LaPt$_{5}$ in P6/mmm, #191, +1.6% uniaxial strain along [1-100] by optB88-vdW -> mean atomic volume 19.3 Å³ per atom [expt.: unstrained LaPt5 (P6/mmm): volume 18.42 Å³/atom (diffraction)]
IrCu$_{2}$Al$_{6}$ in P2/m, #10 by r²SCAN -> minimum distance from Al to its nearest neighbors 2.474 angstrom, distance from Al to its farthest first-shell neighbor 3.009 angstrom